| Formula | Space group | Theory | Remark | Calculated band gap [eV] | lab value |
|---|---|---|---|---|---|
| lithium platinum oxide Li2PtO2 | Immm | DFT-HSE06 | - | 3.55 | - |
| cesium thallium tantalum sulfide Cs2TlTaS4 | Aem2 | DD-r2SCANH with spin-orbit coupling | - | 4.29 | - |
| potassium mercury antimonide KHgSb | P6_3/mmc | DFT-HSE06 | - | 0.00 | band gap 0.2 eV (roughly, an indirect gap, at 10 K, by angle-resolved photoemission, on a single crystal) |
| erbium cobalt boride ErCoB4 | Pbam | DFT-r2SCAN | 4f levels left out | 0.00 | - |
| chromium manganese carbide CrMn2C | Pnma | DFT-PBE | - | 0.00 | - |
| KAg2VS4 | Pma2 | DFT-HSE06 | - | 1.47 | - |
| tantalum niobium bromide Ta2NbBr7 | I4/mmm | DD-r2SCANH with spin-orbit coupling | - | 1.36 | - |
| strontium lanthanum tantalum oxide Sr2LaTaO6 | P2_1/c | DFT-HSE06 | - | 5.34 | - |
| Nb2CS2 | R-3m | DFT-HSE06 | - | 0.00 | Nb2CS2 (MXene): band gap 0 eV (a metal, no gap) |
| Ni6AlTe2 | I4mm | DFT-r2SCAN | - | 0.00 | - |
| Cu3PSeS3 | Pmn21 | DD-r2SCANH with spin-orbit coupling | - | 1.79 | band gap 2.06 eV (photoelectrochemical analysis) |
| cesium lithium gold sulfide CsLiAu2S2 | Cmme | DFT-HSE06 | - | 2.75 | - |